First-principles data

La₄BiSbO₄ (space group Cmmm) by r2SCAN meta-GGA => density of electronic states g(E) within roughly 0.4 eV on either side of the Fermi level 0.169 states/eV per atom, frequency of the highest optical mode at Γ in the computed cell 526.9 cm⁻¹, ΔH_mix relative to La₂BiO₂ (I4/mmm) and La₂SbO₂ (I4/mmm) 0.454 meV atom⁻¹
PdPt2Te6 (space group R-3) by DFT-LDA => density of electronic states g(E) within roughly 0.4 eV on either side of the Fermi level 0.440 states/eV per atom, ΔH_mix relative to PdTe₂ (P-3m1) and PtTe₂ (P-3m1) 1.943 meV atom⁻¹
LaNdRh₄Pt₆ intermetallic (space group Immm) by PBEsol+SOC => density of electronic states g(E) within roughly 0.4 eV on either side of the Fermi level 1.230 states/eV per atom, max. atomic spin moment ms 2.878 μ_B, maximum absolute site-resolved orbital moment m_orb 1.885 μ_B
Ti₂TaMoNb₂C₆ (space group C2), under biaxial strain of -0.5% in the (001) plane by MN15-L => density of electronic states g(E) within roughly 0.4 eV on either side of the Fermi level 0.305 states/eV per atom
ordered Zr₄Hf₀.₅Ti₀.₅Ga (space group I4/mmm) by HSE06 hybrid DFT => density of electronic states g(E) within roughly 0.4 eV on either side of the Fermi level 0.898 states/eV per atom
cobalt distannide (space group I4/mcm) by DFT (PBEsol) => density of electronic states g(E) within roughly 0.4 eV on either side of the Fermi level 0.563 states/eV per atom
ordered Ga₂.₅Al₀.₅NSb₂ (space group P3m1) by rVV10 => density of electronic states g(E) within roughly 0.4 eV on either side of the Fermi level 0.161 states/eV per atom
NbSnS₄ (niobium tin sulfide) (space group P2/m) by LDA (VWN) => density of electronic states g(E) within roughly 0.4 eV on either side of the Fermi level 0.367 states/eV per atom
Ba₃Fe₂PbO₉ (barium iron lead oxide) (space group P-3m1) by vdW-DF2 (remark: not the ground state) => density of electronic states g(E) within roughly 0.4 eV on either side of the Fermi level 0.229 states/eV per atom, spin polarisation in the vicinity of the Fermi level -12.50 %, max. atomic spin moment ms 3.078 μ_B
BaMgPt₂In intermetallic (space group F222) by r2SCAN meta-GGA => density of electronic states g(E) within roughly 0.4 eV on either side of the Fermi level 0.467 states/eV per atom
IrGe₂ (iridium germanide) (space group Pnnm) by DFT-LDA => density of electronic states g(E) within roughly 0.4 eV on either side of the Fermi level 0.415 states/eV per atom
pyrochlore Lu2V2O7 (space group Fd-3m), at 9 GPa by r2SCAN meta-GGA => density of electronic states g(E) within roughly 0.4 eV on either side of the Fermi level 0.221 states/eV per atom, spin polarisation in the vicinity of the Fermi level 99.97 %, max. atomic spin moment ms 0.874 μ_B; vs expt.: Lu2V2O7 (Fd-3m) at ambient pressure: ordered moment 0.97 μB (powder, for V, 5 K, SQUID saturation moment per V)
CaNi4S6O2 (space group R-3m) by HSE06 hybrid DFT => density of electronic states g(E) within roughly 0.4 eV on either side of the Fermi level 0.212 states/eV per atom, spin polarisation in the vicinity of the Fermi level 98.00 %, max. atomic spin moment ms 1.044 μ_B
Y₄MnFeZn₂C₂ (space group I4/mmm) by PBEsol+SOC => density of electronic states g(E) within roughly 0.4 eV on either side of the Fermi level 0.619 states/eV per atom, max. atomic spin moment ms 0.882 μ_B, maximum absolute site-resolved orbital moment m_orb 0.032 μ_B
Nb4Si3GeS4 (space group I-42m) by rev-vdW-DF2 => density of electronic states g(E) within roughly 0.4 eV on either side of the Fermi level 0.463 states/eV per atom
NiRhCo₈ intermetallic (space group P4/m) by HSE06 hybrid DFT (remark: doubtful: the cells may be in different spin or electronic states, so their differences needn't come from the stated change) => density of electronic states g(E) within roughly 0.4 eV on either side of the Fermi level 0.314 states/eV per atom, spin polarisation in the vicinity of the Fermi level -34.45 %, max. atomic spin moment ms 2.223 μ_B
Cr₂FePd₂ intermetallic (space group Cmcm) by PBEsol+SOC => density of electronic states g(E) within roughly 0.4 eV on either side of the Fermi level 1.005 states/eV per atom, max. atomic spin moment ms 2.443 μ_B, maximum absolute site-resolved orbital moment m_orb 0.054 μ_B
Au3SiF7 (space group Cm), on the lattice of Ag3SiF7 by r2SCAN meta-GGA => density of electronic states g(E) within roughly 0.4 eV on either side of the Fermi level 0.191 states/eV per atom
V₇Cr intermetallic (space group P-4m2) by DFT (PBEsol) => density of electronic states g(E) within roughly 0.4 eV on either side of the Fermi level 1.323 states/eV per atom, G_VRH 27.36 GPa, modulus of elasticity (Hill average) 78.55 GPa, frequency of the highest optical mode at Γ in the computed cell 316.7 cm⁻¹, ΔH_mix from the Pm-3n end members Cr and V 0.940 meV atom⁻¹, Poisson's ratio (Voigt–Reuss–Hill average) 0.436
Ca₂IrRhN₂ (calcium iridium rhodium nitride) (space group Pmmm) by TM => density of electronic states g(E) within roughly 0.4 eV on either side of the Fermi level 0.415 states/eV per atom
HfW₃Se₇Te (space group P3m1) by rVV10 => density of electronic states g(E) within roughly 0.4 eV on either side of the Fermi level 0.177 states/eV per atom
η-Mn3N2 (space group I4/mmm), +3% biaxial strain in the (001) plane by DFT (PBEsol) => density of electronic states g(E) within roughly 0.4 eV on either side of the Fermi level 0.592 states/eV per atom, frequency of the highest optical mode at Γ in the computed cell 667.5 cm⁻¹, max. atomic spin moment ms 2.676 μ_B, energy relative to the unstrained structure 20.50 meV atom⁻¹; vs expt.: unstrained Mn3N2 (I4/mmm): ordered moment 3.4 μB (for Mn, 11 K, neutron powder diffraction)
La₃Y₃Bi₃Te₂Se (space group Cm), at p = 1 GPa by HSE06 hybrid DFT => density of electronic states g(E) within roughly 0.4 eV on either side of the Fermi level 0.383 states/eV per atom
Sc₆B₂InSn (space group Fm-3m) by WC => density of electronic states g(E) within roughly 0.4 eV on either side of the Fermi level 0.700 states/eV per atom
HfTiNbSe₆ (hafnium titanium niobium selenide) (space group R3) by LDA (VWN) => density of electronic states g(E) within roughly 0.4 eV on either side of the Fermi level 0.489 states/eV per atom
Ta₂Nb₂Pt intermetallic (space group Cm) by r2SCAN+SOC => density of electronic states g(E) within roughly 0.4 eV on either side of the Fermi level 0.761 states/eV per atom, ΔH_mix relative to Ta₄Pt (I4/m) and Nb₄Pt (I4/m) -0.440 meV atom⁻¹
CoPt₂Cu intermetallic (space group C2/m) by r2SCAN meta-GGA => density of electronic states g(E) within roughly 0.4 eV on either side of the Fermi level 0.715 states/eV per atom, spin polarisation in the vicinity of the Fermi level -53.12 %, max. atomic spin moment ms 2.089 μ_B
LaSi₃Ge₂ (space group Imm2) by r2SCAN meta-GGA => density of electronic states g(E) within roughly 0.4 eV on either side of the Fermi level 0.415 states/eV per atom, frequency of the highest optical mode at Γ in the computed cell 329.6 cm⁻¹, ΔH_mix relative to LaGe₅ (Immm) and LaSi₅ (Immm) 33.50 meV atom⁻¹
titanium trialuminide (space group Fmmm) by HSE06 hybrid DFT => density of electronic states g(E) within roughly 0.4 eV on either side of the Fermi level 0.342 states/eV per atom
SrLa2InN (space group P4/mmm) by HSE06 hybrid DFT => density of electronic states g(E) within roughly 0.4 eV on either side of the Fermi level 0.401 states/eV per atom
Fe6Co2NiSi3 (space group Imm2) by DFT-LDA => density of electronic states g(E) within roughly 0.4 eV on either side of the Fermi level 0.740 states/eV per atom, spin polarisation in the vicinity of the Fermi level -22.21 %, max. atomic spin moment ms 2.595 μ_B
Co4SiGe (space group P4/mmm) by optB86b-vdW => density of electronic states g(E) within roughly 0.4 eV on either side of the Fermi level 1.579 states/eV per atom